Simulation summary

crystal	space group	system	method	result	experiment
Lu6VSb2	#189	-	PBE	energy of formation -0.4 eV per atom	-
NaLi3TiO4	#42	-	r2SCANh	energy of formation -2.5 eV per atom	-
MnTeO3	#62	-	r2SCAN+U	largest atomic moment 4.26 μB; magnetisation 0.00 T; lead of parallel spins over the best other order -18 meV per magnetic atom	-
LiGaSi	#187	-	r2SCAN	volume 16 Å³ per atom	LiGaSi (F-43m): volume = 18.83 Å³/atom (diffraction)
K3TiS4	#25	-	r2SCAN+rVV10	strongest infrared line 206 cm⁻¹; strength of the strongest infrared line 1592 km/mol per formula unit; strength per volume of all the infrared lines 14.99 km/mol per Å³; share of the strongest infrared line in the strength of all 49 %; highest vibration at Γ, without the longitudinal shift 493 cm⁻¹	-
TlSrI3	#161	-	PBE	energy of formation -1.3 eV per atom	-
TlMnP3O9	Pnma	-	r2SCAN	energy of formation -2.2 eV per atom	-
OsAl2	#180	no spin	PBE	calculated least direct gap 0.71 eV	-
SrPa2O6	#12	-	r2SCAN	net moment 0.0 μB per atom	-
Rb4ZnCrSe4	#67	-	PBE	energy of formation -0.9 eV per atom	-
NiBr2	R-3m	-	PBE	density 4.36 g/cm³; energy above competing phases -143 meV/atom; cohesive energy 2.90 eV/atom	density = 5.098 g/cm³ (trigonal), cohesive energy = 2.96 eV per atom (heats of formation)
Ca2PtAu	#225	-	r2SCAN	density 8.86 g/cm³; energy above competing phases 45 meV/atom; cohesive energy 4.21 eV/atom; states at Fermi level 0.51 per eV per atom	-
PuNiAl	#189	-	r2SCAN	energy of formation -0.5 eV per atom	-
quartz-type BPO4	P3121	-	G0W0 from r2SCAN	least direct gap by G0W0 from r2SCAN 11.19 eV; excess of the least direct gap over the band gap by G0W0 from r2SCAN 0.14 eV	-
PdSeS	#9	-	HSE06	calculated band gap 1.7 eV	PdSeS (PdS2 type): band gap = 0.65 eV
EuInGeH	#156	-	r2SCAN	calculated band gap 0.0 eV	-